Calculated properties

| compound | symmetry | system | theory | computed lowest direct bandgap [eV] | lab value |
|---|---|---|---|---|---|
| CdCl2-type nickel(II) chloride | R-3m | - | PBE0 | 5.13 | band gap = 4.7 eV |
| CuFeS2 (copper iron sulfide) | I-42d | at the r2SCAN geometry | CAM-B3LYP | 4.36 | CuFeS2 (I-42d): smallest direct gap = 0.76 eV (film, spectroscopic ellipsometry) |
| CsYCdSe3 | Cmcm | - | optB86b-vdW | 2.07 | optical gap = 2.54 eV (for light along the 11.1 Å axis, at an unstated temperature, by optical absorption, on a single crystal) |
| Li2O | Fm-3m | on the r2SCAN structure | B3LYP | 7.75 | - |